Simulation summary

With RPBE, we obtain for tetragonal NH₆AsO₄ (I4̄2d) an electronic contribution to the dielectric constant of 2.43.

With PBEsol+U, we obtain for rutile MnF₂ (P4₂/mnm) (remark: on the crystal relaxed again in that, with a U of 3.9 eV on Mn) an electronic contribution to the dielectric constant of 2.48. When MnF2 (P42/mnm) is measured, the electronic permittivity is 2.25 (rutile, single crystal, along c, infrared reflectivity).

Calculations on Ag6Mo10O33 (P-1) with revPBE+D3 (remark: D3 may have made this false) yield an electronic contribution to the dielectric constant of 5.18.

Calculations on double perovskite La₂MgTiO₆ with PBE+D3 yield an electronic contribution to the dielectric constant of 5.21.

Calculations on orthorhombic perovskite LaGaO₃ with PBE+D3 yield an electronic contribution to the dielectric constant of 5.03.

With PBE+D3, we obtain for orthorhombic BiTaO₄ (Pnna) an electronic contribution to the dielectric constant of 5.87.

With HSEsol, we obtain for orthoferrite YbFeO3 (Pnma) an electronic contribution to the dielectric constant of 5.13.

With HSE06+D3, we obtain for α-Al2O3 (R-3c) an electronic contribution to the dielectric constant of 3.03. Measurements on Al2O3 (R-3c) find an electronic permittivity of 3.1 (single crystal, 300 K).

Calculations on inverse spinel CoGa₂O₄ (Imma) with HSEsol yield an electronic contribution to the dielectric constant of 3.92.

Calculations on rock-salt KBr (Fm-3m) with r²SCAN+rVV10 yield an electronic contribution to the dielectric constant of 2.49. Measurements on it find an electronic permittivity of 2.33 (NaCl structure, square of refractive index).

With LDA, we obtain for scheelite CaWO₄ an electronic contribution to the dielectric constant of 4.08. In the lab, it shows an electronic permittivity of 3.65 (scheelite, in the basal plane).

With r²SCAN with independent particles and HSE06's gap, we obtain for γ-CuBr (F4̄3m) (at the r2SCAN geometry) an electronic contribution to the dielectric constant of 4.46. Measurements on it find an electronic permittivity of 4.08 (zincblende).